| Crystal | Symmetry | Case | expt. | Functional | Remark | Calculated electronic band gap [eV] |
|---|---|---|---|---|---|---|
| boron monoarsenide | P6_3/mmc, No. 194 | 2D form, 2 ML | bulk BAs (zincblende, F-43m): band gap = 1.83 eV (single crystal, UV-Vis transmission) | DFT-LDA | - | 0.25 |
| GeSiO4 | C222_1, No. 20 | - | - | DFT-LDA | - | 4.25 |
| (11-20)-oriented LuScSbBi surface | R3m, No. 160 | 6.4 Å thick | - | DFT (PBE) | doubtful: the gap is so narrow that the bands may be crossed or inverted | 0.06 |
| MoWTe4 | C2/m, No. 12 | - | - | rev-vdW-DF2 | - | 0.76 |
| (11-20)-oriented CuAl2 surface | P-3m1, No. 164 | 4.3 Å thick | bulk CuAl2 (CuAl2 type, I4/mcm): band gap = 0 eV (a metal, no gap) | DFT-LDA | - | 0.00 |
| ZnMgO2 | P3m1, No. 156 | - | Mg0.5Zn0.5O (alloy): band gap = 4.5 eV (film) | r2SCAN+rVV10 | - | 2.29 |
| tetragonal LaOCl | P4/nmm | (100) surface, 6.2 Å film | - | HSE06@PBE | - | 5.61 |
| Bi2O2Se | I4/mmm | - | - | HSE06@PBE | - | 1.05 |
| Zr2SrBaO6 | I-42m, No. 121 | - | - | PBE0 | - | 5.85 |
| molybdic anhydride-II | P2_1/m, No. 11 | 2D form, 2 ML | bulk MoO3 (Pnma): band gap = 2.9 eV (crystalline) | HSEsol | - | 3.18 |
| HfWO4 | Cmmm | (010) surface, 10.5 Å film | - | DFT-LDA | - | 0.00 |
| (11-20)-oriented HgCd4Te5 surface | R3m, No. 160 | 9.2 Å thick | bulk HgCd4Te5 (alloy, F-43m): band gap = 1.05 eV (300 K, optical transmission) | PW91 | - | 1.46 |
| (001)-oriented SnNiCu2 surface | Cmcm, No. 63 | 6.5 Å thick | - | AM05 | - | 0.00 |
| (0001)-oriented ilmenite-type magnesium metastannate surface | R-3, No. 148 | 9.5 Å thick | MgSnO3 (phase not stated): optical gap = 3.38 eV (film, direct allowed, spray-deposited from 1:1 Mg:Sn solution, annealed at 500 C, Tauc plot) | DFT (PBE) | - | 2.91 |
| beta-Sn3N4 | P63/m | - | Sn3N4 (γ, spinel, Fd-3m): band gap = 1.55 eV | DFT (PBEsol) | doubtful: the gap is so narrow that the bands may be crossed or inverted | 0.11 |
| AgNaLi2S2 | P-4m2, No. 115 | - | - | DFT (r2SCAN) | - | 2.04 |
| Bi2Sb2Se3Te3 | Cm, No. 8 | - | - | PBE+D3 | - | 0.63 |
| (111)-oriented AlPt3 surface | Pm-3m, No. 221 | 6.7 Å thick | - | DFT (PBE) | - | 0.00 |
| BiSbSeTe2 | R3m | - | - | PBE+D3 | - | 0.21 |
| ZnSn3O4 | Pmm2, No. 25 | 2D form, 3 ML | - | DFT-LDA | - | 0.87 |
| NiRuHf2 | P4/mmm, No. 123 | - | - | RPBE | - | 0.00 |
| In3AlSbP3 | Pmm2 | - | - | WC | - | 0.22 |
| (10-10)-oriented Ti2CN surface | R-3m, No. 166 | 3.5 Å thick | - | rev-vdW-DF2 | - | 0.00 |
| CdLi2GeO4 | C222_1, No. 20 | - | - | revTPSS | - | 2.49 |